{"compound": "Mg2FePtO6", "space_group": "R3, rhombohedral", "method": "r2SCAN+U", "atomic volume [A^3/atom]": 10.5}
{"compound": "ilmenite KSbO3", "method": "DFT-r2SCAN", "atomic volume [A^3/atom]": 15.4, "experiment": "volume 15.11 Å³/atom (diffraction)"}